Simulation summary

When full-Heusler AlRu2Ti (with the lattice vectors of WRu2Al) is calculated with PBE, the mean density of states in a window of roughly ±0.2 eV centred on EF is 0.925 states/eV per atom and the mean carrier speed at the Fermi energy is 3.232 10⁵ m/s. When AlB2N2P (I-4m2) (-1.2% uniaxial strain along [100]) is calculated with PBEsol, the electron effective mass m* is 0.33 m_e. When unstrained Ta2C (P-3m1) is measured, the resistivity is 49 μΩ cm (293 K). When anti-CdI2-type Ta2C (ε_biax = -3.6% in the (0001) plane, all other strains zero) is calculated with PBEsol, the intrinsic resistivity at 300 K is 12.4 μΩ cm. When Cd2MgTe3 (I-4m2, tetragonal) is calculated with PET-OMAD-S (machine-learned potential), the elastic tensor component C44 is 16.56 GPa, the ν (Hill average) is 0.360, the longitudinal sound velocity vl (polycrystalline) is 3.242 km/s, the aggregate shear-wave velocity VS is 1.517 km/s and the θD from elastic constants is 157.1 K. Measurements on unstrained SrTe (Fm-3m) find a smallest direct gap of 3.6 eV (optical spectroscopy). We ran GW (G0W0 from PBE) on rock-salt SrTe (Fm-3m) (+1.6% biaxial strain in the (001) plane) and found that its theoretical lowest direct bandgap is 3.640 eV. We ran MACE-MPA-0 (machine-learned potential) on W (Im-3m, cubic) (+1% equibiaxial strain in (111)) and found that its strain energy per atom is 5.435 meV per atom and its average in-plane stress (σxx + σyy)/2 (tensile > 0) is 5.347 GPa. When GaSrSiH (P3m1, trigonal) (+3.6% equibiaxial strain in (0001)) is calculated with PBEsol (remark: doubtful: the gap is so narrow that the bands may be crossed or inverted), the theoretical lowest direct bandgap is 0.497 eV. We ran EAM (force field) on Co6WTi (P-6m2, hexagonal) (remark: without LO-TO splitting) and found that its highest Γ-point phonon frequency is 320 cm^-1. When Au2PdSn (P-6m2) is calculated with r2SCAN, the mass density is 12.38 g/cc, the mean NN distance is 2.755 Å, the cell length a is 4.139 Å and the mean distance between the palladium site and the 6 closest atoms is 2.755 Å. We ran PBEsol on Al2GaAs3 (Imm2, orthorhombic) and found that its theoretical lowest direct bandgap is 1.359 eV. We ran SevenNet-0 (machine-learned potential) on Sn2CuAg (P-3m1, trigonal) and found that its E_f is -0.02 eV/atom. In the lab, AgMg (Pm-3m) shows a C11 of 85.35 GPa (beta', single crystal, 200 K) and a C12 of 56.4 GPa (at 300 K, by ultrasonic pulse-echo, on a single crystal). When B2 AgMg (Pm-3m, cubic) is calculated with PBEsol, the mean density of states in a window of roughly ±0.2 eV centred on EF is 0.276 states/eV per atom, the mean carrier speed at the Fermi energy is 12.69 10⁵ m/s, the Hill shear modulus is 31.95 GPa, the modulus of elasticity (Hill average) is 83.64 GPa, the elastic tensor component C11 is 91.05 GPa and the elastic tensor component C12 is 63.86 GPa. We ran PBEsol on W2Ge3 (I4/mmm, tetragonal) and found that its volume is 15.0 Å3/atom. In experiments on CuPt (R-3m), a = 2.7, c = 12.9 Å (L1_1 (rhombohedral, ordered)). In experiments on CuPt (hongshiite, R-3m), the density is 15.63 g/cm³. When L11 CuPt (R-3m, rhombohedral) is calculated with PBEsol, the cell length a is 2.705 Å, the cell length c is 12.70 Å, the mass density is 16.02 g/cc, the mean NN distance is 2.630 Å, the shortest Cu–neighbor distance in the first coordination shell is 2.630 Å and the maximum first-shell Cu–neighbour separation r_max is 2.705 Å. We ran GFN1-xTB (tight binding) on AlGaInP3 (P3m1, trigonal) and found that its compression modulus is 71 GPa. Experiment gives unstrained BN (cubic, F-43m) a band gap of 6.4 eV. We ran PBE on BN (F-43m) (+1.5% uniaxial strain along [110]) and found that its theoretical bandgap is 4.24 eV. Experiment gives InCuTe2 (I-42d) a Poisson's ratio of 0.313, a longitudinal speed of sound of 3.516 km/s (polycrystal, 295 K, ultrasonic pulse-echo), a transverse speed of sound of 1.853 km/s (polycrystal, 295 K, ultrasonic pulse-echo) and a Debye temperature of 195 K (chalcopyrite). We ran PBEsol on chalcopyrite InCuTe2 and found that its elastic tensor component C44 is 28.35 GPa, its ν (Hill average) is 0.321, its longitudinal sound velocity vl (polycrystalline) is 3.595 km/s, its aggregate shear-wave velocity VS is 1.846 km/s and its θD from elastic constants is 199.0 K. We ran WC+SOC on rock-salt LaP and found that its mean density of states in a window of roughly ±0.2 eV centred on EF is 0.118 states/eV per atom. When CeO2 (Fm-3m) at ambient pressure is measured, the volume is 13.19 Å³/atom (295 K, diffraction). When ceria (CeO2) (Fm-3m) (at 4 GPa) is calculated with LDA, the volume is 12.6 Å3/atom. We ran LDA on MgNaAs (P4/nmm, tetragonal) (+1% equibiaxial strain in (001)) and found that its electron effective mass m* is 0.11 m_e. Experiment gives ScNaO2 (R-3m) at ambient pressure a volume of 11.77 Å³/atom (diffraction). We ran PET-OMat-S (machine-learned potential) on O3-ScNaO2 (external pressure of 8 GPa) and found that its volume is 11.2 Å3/atom. We ran PET-OMAD-S (machine-learned potential) on WTaN (P4/nmm, tetragonal) and found that its Hill shear modulus is 162.5 GPa, its modulus of elasticity (Hill average) is 417.1 GPa, its elastic tensor component C11 is 487.0 GPa, its elastic tensor component C12 is 295.0 GPa, its elastic tensor component C13 is 190.3 GPa and its elastic tensor component C33 is 561.9 GPa. When unstrained InP (cubic (-43m), F-43m) is measured, the band gap is 1.35 eV. When zinc-blende InP (F-43m) (+1.5% biaxial strain in the (111) plane) is calculated with HSE06@PBE, the theoretical bandgap is 1.10 eV. When MoVTaC2 (R3m, rhombohedral) is calculated with PBEsol (remark: without LO-TO splitting), the highest Γ-point phonon frequency is 676 cm^-1.